Benchmark for C2H2AgN7O4 (P212121)

Volume
- calculated, r2SCAN+rVV10: 10.99 Å³/atom
- measured: 11.46 Å³/atom (173 K, diffraction)